crystal; symmetry; system; functional; remark; calculated band gap [eV]; expt.
LuWN3; P212121; -; HSE06 hybrid DFT; -; 1.69; -
Pd₄O₃Cl₂; I-4m2; -; HSE06 hybrid DFT; -; 1.41; -
CsCu3O2; C2/c; -; r2SCAN meta-GGA; -; 1.70; -
HfZrCoAs; P21/m; -; r2SCAN meta-GGA; -; 0.00; -
NbOF3; P-421m; -; r2SCAN+rVV10; -; 4.44; -
NdLiAs₂; P4/nmm; -; DFT (PBE); 4f levels left out; 0.00; -
VNa₃O₄; R3c; -; r2SCAN meta-GGA; -; 4.18; -
Mn₄Li₃As₄; P-42m; -; r2SCAN meta-GGA; -; 0.00; -
zabuyelite (Li₂CO₃); -; -; HSE06 hybrid DFT; -; 7.47; optical gap = 7.5 eV (roughly, between 7.1 and 7.6 eV by the onset's assumed shape, at 295 K, by reflection electron energy loss spectroscopy)
Pb₂Na₂S₃; I2₁3; -; HSE06 hybrid DFT; -; 1.81; -
ordered Cs₀.₅Na₀.₅CuSe; P-3m1; -; HSE06 hybrid DFT; -; 1.28; -
BaCaIrH5; P4/nmm; -; evGW0; -; 1.07; -
Pb₂O₃; R-3c; -; HSE06 hybrid DFT; -; 2.75; -
Y₂Te₂S; R-3m; start: HSE06; GW (G0W0 from HSE06); -; 1.55; -
CuAgB₂Se₄; I-4; -; r2SCAN meta-GGA; -; 1.99; -
Pb₂TlRbF₆; P4mm; -; HSEsol; -; 3.54; -
Ga₃PTe₃; Cm; -; HSEsol; -; 0.43; -
zircon-type TbAsO₄; -; -; DFT (PBE); 4f levels left out; 3.82; -
Sr2CoO3Cl; P4/nmm; -; DFT (PBE); -; 0.00; -
Cu₃Si; Pm-3m; -; r2SCAN meta-GGA; -; 0.00; -
NiO₂H₂; Pmn2₁; -; HSE06 hybrid DFT; -; 4.78; NiO2H2 (P-3m1): optical gap = 3.7 eV (approximate, p-type, discharged electrode material, optical absorption)
Al₂BaS₄; I-4; -; HSE06 hybrid DFT; -; 5.03; Al2BaS4 (cubic, Pa-3): band gap = 4.1 eV
Be₅Sc₆Si₇; P-62m; non-spin-polarized; r2SCAN meta-GGA; -; 0.00; -
CsFr₂Te₂; R-3m; -; HSE06 hybrid DFT; -; 1.87; -
CsAsSO6; P21/m; -; HSE06 hybrid DFT; -; 5.13; -
ordered Cs₀.₅Rb₀.₅KO; Pmn2₁; -; HSE06 hybrid DFT; -; 3.58; -
TaS₈; P1; -; HSE06 hybrid DFT; -; 1.23; -
PtRb₂P₂; Cmcm; -; DFT (PBE); -; 0.83; -
CuTeSeCl; P2₁/c; -; HSE06 hybrid DFT; -; 1.75; -
CrB₂O₃F₂; Cmc2₁; -; HSE06 hybrid DFT; -; 4.35; -
LuCsSiS₄; P2₁; -; HSEsol; -; 3.93; -
CuBi₂O₂I₃; P4/nmm; -; r2SCAN+rVV10; -; 0.25; -